With GAM, we obtain for the (11-20) surface of MgSc2N [P63/mmc] (6.4 Å film) a DOS within ~0.2 eV of EF of 1.050 states/eV per atom.
Calculations on a neutral vacant strontium site (Va_Sr) in SrTa3O6 [R3m, #160] (50-atom cell, chemical potentials of the pure elements) with HSE (remark: doubtful: it includes the strain energy of another functional's geometry) yield a formation enthalpy of -3.62 eV.
Calculations on the (10-10) surface of Sc2Zr3N4 [P-3m1] (11.1 Å film) with GGA-PBEsol yield a work function φ of 3.50 eV.
With TM, we obtain for a bismuth-on-antimony substitution (Bi_Sb) in Y3Cu3Sb4 [I-43d, #220] (1-in-16 replacement) (remark: doubtful: it includes the strain energy of another functional's geometry) a substitution energy E_sub of 0.59 eV.
With rVV10, we obtain for an isolated sheet of InSb3S2Te4 [P1, #1] (1 ML) a hole effective mass (harmonic mean over directions) of 0.466 m0.
With PET-OMAD-S (machine-learned potential), we obtain for a neutral magnesium-on-indium antisite defect (Mg_In) in Mg3La3AuIn2 [P31m, #157] (27-atom cell, chemical potentials of the pure elements) a formation enthalpy of 1.24 eV.
Calculations on RbInPo [Cmcm, #63] with PET-MAD-S 1.6 (machine-learned potential) yield an atomic volume of 41.6 Å^3/atom.
Calculations on a slab model of the (110) surface of NbRh2Al (around 8 angstroms thick, outermost aluminum swapped out for tin) with HISS yield a DOS within ~0.2 eV of EF of 0.541 states/eV per atom.
When AgInTe2 (I-42d) is measured, the volume is 33.02 Å³/atom (diffraction). With r²SCAN, we obtain for AgInTe2 [P2_1, #4] an atomic volume of 34.3 Å^3/atom.
With r²SCAN, we obtain for a scandium-on-niobium substitution (Sc_Nb) (3-fold site) in Nb3GaC2 [P6_3/mmc, #194] (1-in-24 replacement) a lattice parameter a of 3.139 Å, a cell length c of 18.88 Å, an average distance from the impurity site to the 3 nearest atoms of 2.232 Å and a ΔV/V (per-atom volumes) of 0.625 %.
With GGA-PBEsol, we obtain for Hf2InN [R3m, #160] an E_form of -1.12 eV/atom.
Calculations on GdFe5 [P6/mmm, #191] with HSEsol yield a DOS within ~0.4 eV of EF of 0.470 states/eV per atom, a spin polarization near the Fermi level of -54.21 % and a largest local spin magnetic moment μ_spin of 7.574 μB.
With r²SCAN, we obtain for the CaCu2Al2(100) surface [I4/mmm, #139] (6.2 Å thick layer) (remark: doubtful) a DOS within ~0.2 eV of EF of 0.499 states/eV per atom.
With r2SCAN+D3(BJ), we obtain for an isolated sheet of TaMoS3Se [Cm, #8] (1 ML) (remark: doubtful) a work function φ of 5.90 eV.
Calculations on a neutral iron-on-aluminum antisite defect (Fe_Al) (site 2 of 2) in LaFeAl2O6 [R3, #146] (periodic cell with 40 atoms) with TASK (remark: not the ground state) yield a computed width of the largest electronic gap close to EF of 1.989 eV and a computed energy of the lowest unoccupied state relative to the highest occupied state of 1.989 eV.
Calculations on the (001) surface of Nb5Ru6Pd [Immm] (12.7 Å film) with r²SCAN yield a work function φ of 4.60 eV.
With GAM, we obtain for a chromium-on-tungsten substitution (Cr_W) in a sheet of WMo2S6 (1-in-4 replacement) an ionization potential of 5.81 eV.
Experiment gives FeSn2 (I4/mcm) an ordered moment of 1.7 μB (for Fe, at 5 K). With r²SCAN, we obtain for FeSn2 [Fmmm, #69] a DOS within ~0.4 eV of EF of 0.366 states/eV per atom and a largest local spin magnetic moment μ_spin of 2.275 μB.
With r2SCAN+SOC, we obtain for Sb substituting for Sn in a sheet of SnGeSe4 (25% Sb) a DOS within ~0.4 eV of EF of 0.184 states/eV per atom.
With GAM, we obtain for the TlMnAsI6(11-20) surface [P312, #149] (7.3 Å thick layer) an EA of 3.78 eV.
Calculations on ScCo2In [P4/mmm, #123] with GGA-PBEsol yield a DOS within ~0.4 eV of EF of 0.505 states/eV per atom.
With OFR2, we obtain for Au substituting for Ni in HfCoNiSi3 [R3m] (1 in 4) (remark: doubtful: it includes the strain energy of another functional's geometry) a substitution energy E_sub of 1.13 eV.
Calculations on the NiTe(11-20) surface [R3m, #160] (10.3 Å thick layer) with r²SCAN yield a DOS within ~0.2 eV of EF of 0.516 states/eV per atom.
Calculations on a neutral tellurium-on-gallium antisite defect (Te_Ga) in ordered In0.75Ga0.25Te [Cmmm, #65] (periodic cell with 32 atoms) with r²SCAN yield a mean radial shift ⟨Δr⟩ of the defect's first neighbours (negative if inward) of 0.107 Å and a largest atomic shift in the host crystal of 0.209 Å.